Computed values

ordered Sn$_{0.5}$Ge$_{0.5}$ (P3m1) was studied in r2SCAN, where its atomic volume equals 24 Å^3/atom.
Within r2SCAN, cubic KCdF3 (Pm-3m) is found to have an atomic volume of 17 Å^3/atom. As measured, KCdF3 (Pnma) has a volume of 16.13 Å³/atom (diffraction).
Within PET-OMat-S (machine-learned potential), VTiO$_{4}$ (P$\bar{4}$2$_{1}$m) (uniaxial strain ε = -3% along [001]) is found to have an atomic volume of 10 Å^3/atom.
Na2MnFeO3 (P212121) was studied in PBE+U, where its atomic volume equals 14 Å^3/atom.
Within PBEsol, Pb3ZnSnS5 (I4mm) is found to have an atomic volume of 24 Å^3/atom.
Within MACE-MPA-0 (machine-learned potential), ordered Ga$_{0.875}$Al$_{0.125}$N (P3m1) (ε$_{biax}$ = -1% in the (0001) plane) is found to have an atomic volume of 11 Å^3/atom.
Al$_{3}$InMg$_{2}$O$_{8}$ (Cm) was studied in SevenNet-0 (machine-learned potential), where its atomic volume equals 11 Å^3/atom.
Zn4SnSiO8 (I-4) was studied in PBEsol, where its atomic volume equals 12 Å^3/atom.
Within PBE, MnP-type platinum silicide is found to have an atomic volume of 15 Å^3/atom. As measured, it has a volume of 14.95 Å³/atom (diffraction).
Sn$_{2}$CdMgO$_{6}$ (R3) was studied in SevenNet-l3i5+D3(BJ) (machine-learned potential), where its atomic volume equals 12 Å^3/atom.
Within PBE, NbMoSi4 (Cmme) is found to have an atomic volume of 14 Å^3/atom.
ZnCdSi$_{2}$O$_{6}$ (R3) (uniaxial strain ε = +1% along [1$\bar{1}$00]) was studied in PBEsol, where its atomic volume equals 10 Å^3/atom.
Within LDA, double perovskite strontium magnesium tungstate (I4/m) (uniaxial strain ε = +0.5% along [001]) is found to have an atomic volume of 12 Å^3/atom.
Within PET-OMAD-S (machine-learned potential), SnNiAg$_{2}$ (P4/nmm) (ε$_{biax}$ = -3% in the (001) plane) is found to have an atomic volume of 16 Å^3/atom.
BiSn$_{2}$ScO$_{6}$ (Imm2) was studied in PET-OMat-S+D3(BJ) (machine-learned potential), where its atomic volume equals 15 Å^3/atom.
Within PBE, PtFeCa$_{2}$As$_{2}$ (Pmc2$_{1}$) is found to have an atomic volume of 21 Å^3/atom.
Within PET-MAD-S 1.6+D3(BJ) (machine-learned potential), Zn$_{5}$HgTe$_{6}$ (Cm) (ε$_{biax}$ = -1% in the (100) plane) is found to have an atomic volume of 29 Å^3/atom.
TiZnNd$_{2}$O$_{6}$ (P4/mmm) (at a pressure of 10 GPa) was studied in rigid-ion Morse (force field), where its atomic volume equals 12 Å^3/atom.
AgAs$_{2}$ (I4/mmm) was studied in PBE, where its atomic volume equals 21 Å^3/atom.
Within PET-MAD-S 1.6 (machine-learned potential), ScNaSe$_{2}$O$_{6}$ (Pnma) is found to have an atomic volume of 14 Å^3/atom. In experiments on it, the volume is 14.24 Å³/atom (298 K, diffraction).
Within PBE, kyanite (Al$_{2}$SiO$_{5}$) (P$\bar{1}$) is found to have an atomic volume of 9 Å^3/atom. When it is measured, the volume is 9.14 Å³/atom (diffraction).
Cd4GeS3Te2 (I4mm) was studied in LDA, where its atomic volume equals 23 Å^3/atom.
Within PBEsol, SnZrPb$_{2}$O$_{6}$ (P4mm) is found to have an atomic volume of 14 Å^3/atom.
AlInSc$_{4}$N$_{6}$ (C2/m) (uniaxial strain ε = -1% along [001]) was studied in PET-OMat-S (machine-learned potential), where its atomic volume equals 11 Å^3/atom.